DFT (r2SCAN) gives CdZnSb2 [Pca21] a compression modulus of 48 GPa.
r2SCAN+rVV10 gives the (221) surface plane of In3CaF8 [Pm-3m, #221] (remark: perhaps lowered by a distortion) a surface energy γ of 0.05 J/m2.
DFT (r2SCAN) gives TaZr3N4 [Pm-3m, #221] a density ρ of 9.09 g cm⁻³, an E_hull (compound itself excluded from the hull) of 121 meV atom⁻¹, an energy of cohesion of 7.21 eV atom⁻¹ and a D(EF) of 0.36 per eV per atom.
DFT (r2SCAN) predicts that Ti4Li3O8 [Pmm2, #25] has a largest site-resolved magnetic moment of 0.32 μB, a spontaneous magnetization of 0.01 T, a magnitude of the spin polarization at the Fermi level of 1 % and an energy of the lowest non-ferromagnetic order relative to the ferromagnetic state of -4 meV per magnetic atom.
hybrid DFT (HSE06) gives BiCdTeI3 [P3m1] a theoretical band gap Eg of 2.05 eV.
r2SCAN+U gives Ti3O5 [C2/m] a largest site-resolved magnetic moment of 0.53 μB and a spontaneous magnetization of 0.00 T.
DFT (r2SCAN) predicts that the (130) surface plane of Ru4PrB4 [P42/n, #86] has a surface energy γ of 2.24 J/m2.
r2SCAN+U gives WBO3 [R-3c] a largest site-resolved magnetic moment of 1.58 μB, a spontaneous magnetization of 0.00 T and an energy of the lowest non-ferromagnetic order relative to the ferromagnetic state of -13 meV per magnetic atom.
r2SCAN+rVV10 predicts that Mo2Se3S [P-6m2] (temperature: 300) has a r2SCAN-BTE phonon thermal conductivity at room temperature, maximised over all directions of 57.58 W m-1 K-1, a lattice contribution to the thermal conductivity at room temperature (directional average, single isotope per element, r2SCAN + BTE) of 43.68 W m-1 K-1, a r2SCAN BTE 4ph share of heat-carrying phonon scattering at room temperature of 1.5 %, a mean free path above which phonons carry half of the heat at room temperature (Boltzmann transport, r²SCAN) of 139.9 nm, a lattice thermal conductivity along the a axis at room temperature from the Boltzmann transport equation with r2SCAN of 57.58 W m-1 K-1 and a BTE-calculated b-direction phonon thermal conductivity κph at room temperature in r2SCAN of 57.58 W m-1 K-1.
DFT (r2SCAN) predicts that the (10-11) surface of Cs3Mo2N5 [R-3c] has a surface energy γ of 0.67 J/m2.
hybrid DFT (HSE06) predicts that GaVO4 [P2/c] has a theoretical band gap Eg of 5.02 eV.
DFT (r2SCAN) gives the (301) surface plane of CoReSm [Imma, #74] an electron work function of 3.29 eV.
DFT (r2SCAN) gives CoNiCa2N2 [P42/mnm, #136] a cell volume per atom of 14.7 Å^3/atom.
DFT (r2SCAN) predicts that Co3Fe [Pm-3m, #221] has a density ρ of 8.73 g cm⁻³, an E_hull (compound itself excluded from the hull) of 97 meV atom⁻¹, an energy of cohesion of 4.72 eV atom⁻¹ and a D(EF) of 0.54 per eV per atom.
DFT (r2SCAN) predicts that Mg5Sn3C2N10 [R-3m, #166] has a compression modulus of 155 GPa.
Boltzmann equation in r2SCAN+rVV10 predicts that Sn2Ru4TiZr [P4/mmm, #123] (temperature: 300) (remark: without scattering by electrons) has an isotropically averaged lattice contribution to the thermal conductivity at room temperature (vdW-corrected r2SCAN) of 18.7 W m-1 K-1, a 300 K lattice thermal conductivity (LTC) in the lowest-κ direction from r2SCAN Boltzmann transport calculations of 17.98 W m-1 K-1 and a r2SCAN Boltzmann-transport lattice thermal conductivity anisotropy (highest/lowest direction) at room temperature of 1.06.
isotropic Eliashberg theory in r2SCAN predicts that Zr7N6H2 [R-3m, #166] has a superconducting transition temperature from isotropic Eliashberg theory of 8.1 K.
r2SCAN+U with independent particles and r2SCAN+U's gap predicts that MnCaO3 [Cmcm, #63] has a variation of the optical absorption onset with polarisation of 0.31 eV, an ε∞ (IPA) of 6.72, an absorption coefficient at 589 nm of 8.98 per μm and a theoretical maximum solar cell efficiency for a film 50 nm thick of 11.7 %.
r2SCAN+U predicts that CrTaO4 [P2/m] has a compression modulus of 166 GPa. As measured, CrTaO4 (alloy, P42/mnm) has a bulk modulus of 181 GPa.
DFT (PBEsol) predicts that the (0001) surface plane of Al6Zn8Cu3Ca2 [R-3m, #166] has a surface energy γ of 1.11 J/m2.
r2SCAN+rVV10 gives Sr2PaP3 [C2/m] an εs of 21.5.
DFT (r2SCAN) gives Be4O7Se [P1, #1] a net magnetic moment μ of 0.00 μB/atom.
r2SCAN+U+rVV10 predicts that scacchite (MnCl2) [R-3m] has a density ρ of 3.05 g cm⁻³ and an E_hull (compound itself excluded from the hull) of -522 meV atom⁻¹. Experimentally, it has a density of 2.977 g/cm³ (C19).
DFT (r2SCAN) gives the (111) surface of Hf3P4 [I-43d] a surface energy γ of 1.16 J/m2.
DFT (r2SCAN) gives Hf3B2N2 [R-3m, #166] a density ρ of 12.74 g cm⁻³, an E_hull (compound itself excluded from the hull) of 28 meV atom⁻¹, an energy of cohesion of 7.39 eV atom⁻¹ and a D(EF) of 0.20 per eV per atom.
DFT (r2SCAN) gives Nb9TaO [P4/mmm, #123] a net magnetic moment μ of 0.00 μB/atom.
DFT (r2SCAN) gives LiGaO2 [Cm] a smallest principal value of the conduction-band effective mass tensor of 0.37 m₀, a maximum directional electron effective mass of 25.33 m₀, an interband spacing to the next-higher band at the electron band edge of 0.47 eV, a closest approach in energy of the next band to the lowest conduction band in the vicinity of the CBM of 0.40 eV, an absolute CBM offset between spin channels of 0.00 eV and a hole effective mass in the lightest direction of 0.92 m₀.
phonons alone in r2SCAN, at 300 K predicts that RhNb2B2 [P4/mnc, #128] (spin-orbit: if heavy) has an intrinsic (phonon-limited) resistivity ρ at room temperature of 118.63 uOhm cm and a conduction-electron mean free path at room temperature calculated with r2SCAN plus any correction for spin-orbit interaction of 1.5 nm.
r2SCAN+U gives MoBO4 [I41/amd, #141] a density ρ of 5.33 g cm⁻³ and an E_hull (compound itself excluded from the hull) of 40 meV atom⁻¹.
r2SCAN+U gives Au2CuO4 [I41/a, #88] a ΔEf of -0.34 eV atom⁻¹.
DFT (r2SCAN) gives AuPt2ZrHfYSb4 [I212121, #24] a density ρ of 10.83 g cm⁻³, an E_hull (compound itself excluded from the hull) of 112 meV atom⁻¹ and an energy of cohesion of 4.94 eV atom⁻¹.
DFT (r2SCAN) gives antiferroelectric orthorhombic HfPbO3 a shear modulus of 79 GPa and a tensile modulus of 198 GPa.